{"formula": "Li2Sn5", "sg": "P4/mbm", "xc": "PBE", "D_calc [g/cc]": 5.96, "ΔE vs. competing phases [meV per atom]": 4, "crystal binding energy relative to isolated atoms [eV/atom]": 2.91, "N(E_F) [per eV per atom]": 0.41}
{"formula": "Bi2TeSe2", "sg": "R3m", "xc": "HSE06", "calculated E_g (direct) [eV]": 0.80, "lab value": "Bi2TeSe2 (alloy, R-3m): band gap = 0.25 eV (ARPES at 10-80 K)"}